{"compound": "α-PbO2-type GeO2", "space_group": "Pbcn", "system": "+3.6% shear strain between [001] and [010]", "observed": "unstrained GeO2 (rutile, P42/mnm): band gap 4.68 eV (10 K, optical absorption)", "method": "LAK", "calculated smallest direct gap [eV]": 2.984}
{"compound": "Si4GeSn3", "space_group": "Cm, no. 8", "system": "uniaxial [100] strain of -1%", "method": "HSE06", "calculated smallest direct gap [eV]": 0.326}
{"compound": "Ga2In5P5As2", "space_group": "R3m, no. 160", "method": "DD-RSH-CAM", "calculated smallest direct gap [eV]": 0.890}
{"compound": "HfRb2Cl6", "space_group": "P-3m1, no. 164", "method": "CAM-B3LYP", "calculated smallest direct gap [eV]": 8.529}
{"compound": "YBr3", "space_group": "C2/m, no. 12", "method": "HSE06", "calculated smallest direct gap [eV]": 4.850}
{"compound": "AlZnAsS", "space_group": "R3m, no. 160", "method": "HSE06", "calculated smallest direct gap [eV]": 2.282}
{"compound": "AgK2Sb", "space_group": "Cmcm, no. 63", "method": "HSE06", "calculated smallest direct gap [eV]": 1.960}
{"compound": "LaTeF", "space_group": "P-6m2, no. 187", "method": "HSE06", "calculated smallest direct gap [eV]": 1.401}